Compound & Symmetry & Case & Theory & Remark & Result & expt. \\
\hline
monoclinic Hf5S6Se4 & C2/m & iodine-for-selenium substitution (I_{Se}) (site 1 of 2), 1 in 12 & AK13 & - & computed widest gap near the Fermi level 1.575 eV; computed gap between filled and empty levels 0.000 eV & undoped HfS1.2Se0.8 (alloy, CdI2-type layered hexagonal, P-3m1): band gap = 1.66 eV (300 K, optical absorption) \\
Au3Ag7Sn & P3m1 & - & HSE12 & - & density of states within about 0.4 eV of the Fermi level 0.224 states/eV per atom & - \\
RuSe2 & Pa-3 & - & DFT (r2SCAN) & - & lattice constant a 5.971 Å & a = 5.93 Å (C2 (pyrite type), diffraction) \\
cubic Sr2Ca6IrPd & Fm-3m & - & WC & - & density of states within about 0.4 eV of the Fermi level 0.727 states/eV per atom & - \\
monoclinic I & C2 & neutral vacancy (Va_{I}) (site 3 of 4), 24-atom cell, from the pure elements & optPBE-vdW & doubtful: it includes the strain energy of another functional's geometry & formation energy 0.64 eV & - \\
trigonal Cd2HgZn3Se6 & P3m1 & - & DFT (r2SCAN) & - & formation energy -0.69 eV per atom & - \\
hexagonal Co11Cu3 & P-6m2 & gold-for-copper substitution (Au_{Cu}) (site 1 of 2), 11.1% Au & DFT (r2SCAN) & - & lattice constant a 2.487 Å; lattice constant c 28.85 Å; mean distance from the doped site to its 12 nearest neighbours 2.573 Å; change in volume per atom 1.569 % & - \\
rhombohedral CoAuSn6 & R-3 & iron-for-cobalt substitution (Fe_{Co}), 1 in 4 & DFT (r2SCAN) & - & spin polarisation near the Fermi level -9.43 %; net spin moment of the cell 2.605 μB; largest spin moment on one atom 2.682 μB & - \\
tetragonal CaZn2GaSi(1 0 0) slab & I-4m2 & 6.0 Å film & mBEEF & - & work function 4.01 eV & - \\
rhombohedral CaCu3SiGe3O12 & R-3 & - & DFT-PBEsol & - & bulk modulus 227 GPa & - \\
Rb3RhH6 & Fm-3m & (110) surface, 9.1 Å film & HISS & - & computed smallest direct gap 3.618 eV & - \\
InMnF3 & Ama2 & - & r2SCAN+rVV10 & not the ground state; doubtful: it relaxed to a cell whose proportions differ from the given one's by over 8% & mean electron effective mass 0.57 electron masses & - \\
monoclinic Pb6Se5(0 1 0) slab & C2/m & 19.0 Å film & DFT (r2SCAN) & - & surface energy 0.35 J/m² & - \\
orthorhombic UReB4(0 1 0) slab & Cmmm & 9.3 Å film & LDA+SOC & - & density of states within about 0.2 eV of the Fermi level 0.835 states/eV per atom & - \\
TiVC & I-4m2 & - & DFT-PBEsol & - & density of states within about 0.2 eV of the Fermi level 0.568 states/eV per atom; shear modulus (Hill average) 95.40 GPa; Young's modulus (Hill average) 245.2 GPa; elastic constant C11 426.7 GPa; elastic constant C12 131.9 GPa; elastic constant C13 89.47 GPa & - \\
orthorhombic K3Na2I5(0 1 0) slab & Immm & 6.8 Å film & r2SCAN+D3(BJ)-ATM & - & computed smallest direct gap 4.703 eV & - \\
rhombohedral CrMn3Te8 & R-3m & 2D sheet, 1 layer & r2SCAN+rVV10 & - & net magnetic moment 0.97 μB per atom & - \\
orthorhombic BaTiO3 & C2221 & rubidium-for-barium substitution (Rb_{Ba}) (site 2 of 2), 1 in 6 & DFT-PBEsol & - & substitution energy 4.73 eV & - \\
orthorhombic AgSn5 & Fmmm & copper-for-silver substitution (Cu_{Ag}), 1 in 4 & PET-OMAD-S (machine-learned potential) & - & substitution energy 0.08 eV & - \\
monoclinic SrBiBS4 & C2/m & - & PBEsol+D3(BJ) & - & computed smallest direct gap 1.789 eV & - \\
tetragonal Nb2Co5Ir & I4/mmm & - & BEEF-vdW & - & volume 12.7 Å³ per atom & - \\
trigonal TaPtSSe3 & P3m1 & arsenic-for-selenium substitution (As_{Se}) (site 3 of 3), 1 in 12 & r2SCAN+rVV10 & - & substitution energy 0.84 eV & - \\
rhombohedral Ti4WAl2C3 & R3m & neutral vacant titanium site (Va_{Ti}) (site 4 of 4), 40-atom cell & TM & - & density of states within about 0.4 eV of the Fermi level 0.388 states/eV per atom & - \\
triclinic In2GaPAs2 & P1 & silicon-for-phosphorus substitution (Si_{P}), 1 in 6 & DFT-PBEsol & - & substitution energy 1.49 eV & - \\